[rev-vdW-DF2] Pt₂S₃Se₃V in No. 156: volume = 19.5 Å³ per atom
[r²SCAN+D4] Br₂CdHgI₂ in No. 25: volume = 37.3 Å³ per atom
[PBE+D3(BJ)] SSe₂Sn₂Te in No. 156: volume = 25.8 Å³ per atom
[DFT-r2SCAN] Li₂O₃ in No. 224: volume = 8.6 Å³ per atom
[DFT-PBE] w-InN, -2% (101̄0) biaxial strain: volume = 15.7 Å³ per atom; vs observed: unstrained InN (P63mc): volume = 15.39 Å³/atom (diffraction)
[DFT-PBEsol] AlGaN₂ in No. 156: volume = 10.9 Å³ per atom
[DFT-PBE] Cd₆S₃Se₂Te in No. 156, -0.75% (0001) biaxial strain: volume = 28.4 Å³ per atom
[PET-OMat-S (machine-learned potential)] thortveitite-type As₂Mg₂O₇, -3% (010) biaxial strain: volume = 12.0 Å³ per atom; vs observed: unstrained As2Mg2O7 (C2/m): volume = 11.77 Å³/atom (diffraction)
[DFT-PBE] Ge₂NiPd in No. 31, uniaxially strained by +0.5% along [001]: volume = 15.3 Å³ per atom
[PBE+D3(BJ)] Mo₃S₄Se₄W in No. 156: volume = 18.5 Å³ per atom
[DFT-PBEsol] Nb5As6 in P63/mcm: volume = 18.2 Å³ per atom
[PET-OMat-S (machine-learned potential)] W3SeO12 in P4: volume = 13.1 Å³ per atom
[MACE-MPA-0 (machine-learned potential)] Ag3Cu2NiSn2 in Pmm2: volume = 16.8 Å³ per atom
[MACE-MPA-0 (machine-learned potential)] CrN₂Zr in No. 123: volume = 10.7 Å³ per atom
[DFT-PBEsol] MgSiN2 in P3m1: volume = 10.9 Å³ per atom
[PET-OMAD-S (machine-learned potential)] HfNbO4 in Pmmn, +1.5% biaxial strain in the (001) plane: volume = 10.8 Å³ per atom
[DFT-PBE] NbO₅V in No. 31: volume = 13.5 Å³ per atom
[AM05] AsCd₂I in No. 156: volume = 33.8 Å³ per atom
[PBE+D3+SOC] CdHgS₂ in No. 160: volume = 25.0 Å³ per atom
[DFT-PBEsol] Pb3HfTi2O9 in Pm: volume = 13.0 Å³ per atom
[DFT-PBEsol] B₁₂Y in No. 225: volume = 8.0 Å³ per atom; vs observed: volume = 8.11 Å³/atom (diffraction)
[DFT-PBEsol] B1 SbY, pressurized to 3 GPa: volume = 27.4 Å³ per atom; vs observed: SbY (Fm-3m) at ambient pressure: volume = 29.28 Å³/atom (diffraction)
[DFT-PBEsol] Mg₃O₄Zn in No. 12: volume = 9.4 Å³ per atom
[PET-OMat-S (machine-learned potential)] N₃NbTiZr in No. 107, +1% (001) biaxial strain: volume = 11.2 Å³ per atom
[rigid-ion Morse (force field)] O₆SnSr₂Zr in No. 38 (remark: doubtful): volume = 14.0 Å³ per atom
[DFT (LDA)] C₂NbTa in No. 174, +3% (0001) biaxial strain: volume = 12.2 Å³ per atom
[DFT-PBE] O₃PbZr in No. 38: volume = 15.0 Å³ per atom; vs observed: volume = 14.36 Å³/atom (diffraction)
[DFT (LDA)] ZrMoS5 in Pm (remark: doubtful: the cell's symmetry or starting geometry may have kept it from a lower structure): volume = 22.2 Å³ per atom
[PET-OMAD-S (machine-learned potential)] GeHfO₄ in No. 119: volume = 12.2 Å³ per atom; vs observed: GeHfO4 (I41/a): volume = 10.34 Å³/atom (diffraction)
[DFT-PBE] Rb₂S₃ in No. 36: volume = 32.1 Å³ per atom; vs observed: volume = 30.28 Å³/atom (diffraction)
[SCAN] NNb in No. 109: volume = 10.8 Å³ per atom; vs observed: NNb (Fm-3m): volume = 10.47 Å³/atom (diffraction)
[WC] Na₂O₃Si in No. 36, +2% (010) biaxial strain: volume = 13.2 Å³ per atom; vs observed: unstrained Na2O3Si (Cmc21): volume = 12.58 Å³/atom (diffraction)